## Fe4TaW (space group P-3m1, trigonal)
GAM results
magnetization M: 1.61 μB/atom

## Al5CoCu4 (space group P4/mmm, tetragonal), same cell size and shape as Ir4CoAl5
PBEsol results
magnetization M: 0.05 μB/atom

## Mn2Cl2BrI (space group Cm), spins parallel
HSE06 results
magnetization M: 1.67 μB/atom

## Mg2MnN3 (space group P-1), -3% uniaxial strain along [001]
PBEsol results
magnetization M: 0.00 μB/atom

## MoNi3 (space group R-3m, rhombohedral), same cell size and shape as MoPd3
HSE06 results
magnetization M: 0.72 μB/atom

## AgCoCu3 (space group R3m, rhombohedral), -1% isotropic strain within the (0001) plane
vdW-DF-C09 results
magnetization M: 0.30 μB/atom

## MnNi2Pt (space group P4/mmm, tetragonal), same cell size and shape as MnPtPd2
LDA results
magnetization M: 1.27 μB/atom

## CoFe9Pt2 (space group C2/m, monoclinic)
PBEsol results
magnetization M: 2.22 μB/atom

## Rb2BaIrO4 (space group I-4m2), on the lattice of K2BaIrO4
HSE06 results
magnetization M: 0.00 μB/atom

## GaMn2Ru (space group P4/mmm, tetragonal), same cell size and shape as Mn2FeGa
MS2 results
magnetization M: 1.34 μB/atom
experiment: GaMn2Ru (C1b, F-43m): saturation moment per atom = 0.1 μB (cubic film)

## AuMn2RuSb2 (space group P-4m2, tetragonal), under uniaxial strain of +2% in the [110] direction
r²SCAN results
magnetization M: 1.29 μB/atom

## L12 TiCo3 (space group Pm-3m), +3% biaxial strain in the (110) plane
r²SCAN results
remark: doubtful
magnetization M: 0.70 μB/atom

## Ba2Fe2O5 (space group P4/mmm), spins up-down-up-down
PBEsol results
magnetization M: 0.00 μB/atom

## Ir2O6Sr (space group P-31m, trigonal), under uniaxial strain of +2.25% in the [0001] direction
r²SCAN results
magnetization M: 0.24 μB/atom

## Mn2NiMoO6 (space group R3), at 8 GPa
HSE06 results
remark: doubtful
magnetization M: 0.80 μB/atom

## Pd3Pt3V2 (space group Pmmm, orthorhombic), same cell size and shape as Nb2Pd3Pt3
HSE06 results
magnetization M: 0.37 μB/atom

## Cs2CuTlF6 (space group Fm-3m)
AM05 results
magnetization M: 0.14 μB/atom

## MnRh5 (space group Cmmm, orthorhombic)
LAK results
remark: doubtful
magnetization M: 0.29 μB/atom

## MgO12V5 (space group C2, monoclinic), under uniaxial strain of +1% in the [100] direction
PBEsol results
magnetization M: 0.17 μB/atom

## Al2CoO8S (space group Cmmm, orthorhombic), +1.6% isotropic strain within the (001) plane
r2SCAN-L results
magnetization M: 0.08 μB/atom

## Cr2Se2Te2Ti (space group Cm, monoclinic), under uniaxial strain of -1.5% in the [100] direction
SOGGA11 results
magnetization M: 0.89 μB/atom

## Co2GaGe (space group Fm-3m, cubic), same cell size and shape as Co2AlGe
PBEsol results
magnetization M: 0.29 μB/atom

## Al2Co2Ni (space group R3m, rhombohedral)
PBEsol results
magnetization M: 0.37 μB/atom

## Ni4Pd3Pt (space group I4/mmm, tetragonal)
HSE06 results
magnetization M: 0.73 μB/atom

## In3Mn4W (space group P4/mmm, tetragonal), same cell size and shape as Ti4WIn3
r²SCAN results
magnetization M: 1.66 μB/atom

## AuNi4Pt5 (space group P4/mmm, tetragonal)
r2SCAN+rVV10 results
magnetization M: 0.53 μB/atom

## FeNi (space group R-3m, rhombohedral)
HSE06 results
magnetization M: 1.92 μB/atom
experiment: Fe0.5Ni0.5 (alloy, Fm-3m): saturation moment per atom = 1.69 μB (experimental value quoted from Swartzendruber et al.)

## Fe6GeO8 (space group Fm-3m, cubic), P = 6 GPa
r²SCAN results
magnetization M: 0.80 μB/atom

## Al2MnV (space group P4/mmm, tetragonal)
PBEsol+SOC results
magnetization M: 0.56 μB/atom

## S5Te3V3Zr (space group P3m1, trigonal), same cell size and shape as ZrMo3S5Te3
rev-vdW-DF2 results
magnetization M: 0.20 μB/atom

## Co4Fe2MnPt2 (space group P3m1, trigonal), -2% isotropic strain within the (0001) plane
r²SCAN results
magnetization M: 1.87 μB/atom

## AlCoNbNi (space group P42/mmc, tetragonal)
PBEsol results
remark: doubtful
magnetization M: 0.24 μB/atom